Simulation summary

[r2SCAN] Pb2NbIrO6 (lead niobium iridium oxide) (Fm-3m): atomic volume = 13.0 Å³/atom
[TM] rock-salt yttrium nitride, +0.75% [001] uniaxial strain: atomic volume = 14.7 Å³/atom [measured: unstrained YN (Fm-3m): volume 14.65 Å³/atom (diffraction)]
[PET-MAD-S 1.6+D3(BJ) (machine-learned potential)] Al2AsBiH2Rb2 (Pm), -1.6% [010] uniaxial strain: atomic volume = 25.2 Å³/atom
[r2SCAN] UCuSn intermetallic (P63/mmc): atomic volume = 20.2 Å³/atom
[MACE-MPA-0 (machine-learned potential)] Ca3Sc2O7 (calcium scandium oxide) (I4/mmm): atomic volume = 13.9 Å³/atom
[PET-OMat-S (machine-learned potential)] CaCoF6 (calcium cobalt fluoride) (R-3m): atomic volume = 11.9 Å³/atom
[r2SCAN+SOC] Nb6AgPd3 intermetallic (Amm2): atomic volume = 17.0 Å³/atom
[PET-OMat-S (machine-learned potential)] Mg4CeNdSi4 (magnesium cerium neodymium silicide) (I4/mmm): atomic volume = 20.8 Å³/atom
[optPBE-vdW] Sn2PtS6 (tin platinum sulfide) (C2/m), (001) plane strained biaxially by -1%: atomic volume = 22.6 Å³/atom
[PBEsol] La2Pt3Hg3 (Amm2): atomic volume = 22.2 Å³/atom
[PBEsol] HfTa2TiO8 (hafnium tantalum titanium oxide) (P2/m), at p = 5 GPa: atomic volume = 11.3 Å³/atom
[PBEsol] ZrTi2PtSi4 (zirconium titanium platinum silicide) (Pm), (001) plane strained biaxially by +0.8%: atomic volume = 15.4 Å³/atom
[HSE06] TlRbSn2O3 (thallium rubidium tin oxide) (R-3m): atomic volume = 23.0 Å³/atom
[PBEsol+D3] BrCs3O4S (P-43m): atomic volume = 28.9 Å³/atom
[HSE06] SrCu4Sn2 intermetallic (I4/mcm), (001) plane strained biaxially by +1.2%: atomic volume = 19.3 Å³/atom
[r2SCAN] InSb3Te4Y8 (R-3m): atomic volume = 29.9 Å³/atom
[SevenNet-l3i5 (machine-learned potential)] Y4AuAsSe2 (P2/m), -1.6% uniaxial strain along [010]: atomic volume = 25.2 Å³/atom
[SevenNet-0 (machine-learned potential)] HfGeO4 (hafnium germanate) (Pc): atomic volume = 10.7 Å³/atom [measured: HfGeO4 (I41/a): volume 10.34 Å³/atom (diffraction)]
[PET-OMAD-S (machine-learned potential)] Sc3RuIr2Ga3 intermetallic (P-62m): atomic volume = 16.1 Å³/atom
[LDA] TiGeO4 (I-4): atomic volume = 17.7 Å³/atom
[GAM] MgV2B6 (magnesium vanadium boride) (P6/mmm): atomic volume = 7.7 Å³/atom
[PBEsol] As4HgMgSi2 (Fmm2): atomic volume = 23.6 Å³/atom
[CHGNet 0.3.0 (machine-learned potential)] HfTaTi2O8 (hafnium tantalum titanium oxide) (C2/m), (001) plane strained biaxially by +3%: atomic volume = 11.8 Å³/atom
[PET-MAD-S 1.6 (machine-learned potential)] Sn6S2OTe3 (C2/m): atomic volume = 26.6 Å³/atom